* HfZr2PtS8 (P2/m, #10): r²SCAN+D3(BJ) calculated Eg (direct) 1.455 eV
* SnGe3S2TeSe (Cm), at 1.5 GPa: HSE06 calculated Eg (direct) 0.230 eV
* LaSn2BiO6 (R-3, #148), +0.5% uniaxial strain along [11-20]: optB88-vdW calculated Eg (direct) 1.274 eV
* Pb2ScBiO6 (Fm-3m, #225): DD-r²SCANH calculated Eg (direct) 3.919 eV
* MgV2O6 (P-31m, #162): evGW0@PBEsol calculated Eg (direct) 3.485 eV
* Au2CdPbS4 (Pmn2_1, #31): TPSSh calculated Eg (direct) 0.940 eV
* XeBr2 (I4/mmm): rVV10 calculated Eg (direct) 1.688 eV
* Y4S3O4 (Amm2, #38): r2SCAN calculated Eg (direct) 2.444 eV
* C8H4N2 (P21/c), at 2 GPa: HSE06+D3 calculated Eg (direct) 3.991 eV
* HfZr3S3Se5 (Cm), at 4 GPa: HSE06+D3(BJ) calculated Eg (direct) 0.851 eV
* KAgHgS2 (C2/m), -1.5% biaxial strain in the (010) plane: GW (G0W0 from HSE06) calculated Eg (direct) 1.523 eV
* LuBiH2O2S2 (Pm, #6): LAK calculated Eg (direct) 3.193 eV
* C4H10F4GeS2 (P21/c), at 6 GPa: GW (G0W0 from r²SCAN) calculated Eg (direct) 7.500 eV
* HfAl2F8 (C2/m, #12), +2% biaxial strain in the (010) plane: GW (G0W0 from HSE06) calculated Eg (direct) 6.738 eV
* MgSn2O3 (C2/m, #12), -2% biaxial strain in the (001) plane: DSH calculated Eg (direct) 2.937 eV
* C5H6N2O4 (P-1, #2), +2% biaxial strain in the (010) plane: HSE06+D3 calculated Eg (direct) 5.002 eV
* Ruddlesden-Popper Ca3Ti2O7, +1.5% biaxial strain in the (001) plane, other dimensions held: HSE06 calculated Eg (direct) 4.011 eV; vs experiment: unstrained Ca3Ti2O7 (Cmc21): band gap 3.94 eV (single crystal, 300 K, optical absorption)
* Zr3Si5C8 (P3m1, #156): SCAN calculated Eg (direct) 1.099 eV
* Pb2SeTe, sheet: GW (G0W0 from PBE) (remark: doubtful: differences from other cells or methods may come from unequal k-meshes, smearings or other settings) calculated Eg (direct) 1.425 eV
* TlBr2I (P6_3/mmc, #194): M05 calculated Eg (direct) 3.972 eV
* Bi4Sb2Se3 (P-3m1, #164): HSE12 calculated Eg (direct) 0.995 eV
* SnS2 (P2_1/c, #14): HSE06+D3 calculated Eg (direct) 3.054 eV, orientationally averaged effective hole mass (harmonic average) 0.799 m_0; vs experiment: SnS2 (CdI2 type, P-3m1): smallest direct gap 2.88 eV (single crystal, forbidden direct transitions, optical absorption)
* NaInHfF6 (P312), +3% biaxial strain in the (10-10) plane, other dimensions held: HSE06 calculated Eg (direct) 5.778 eV, E(ε) − E(0) 2.918 meV/atom, direction-averaged in-plane stress σip (positive for tension) 1.102 GPa
* BaPdS2 (Cmcm, #63): optB88-vdW calculated Eg (direct) 0.183 eV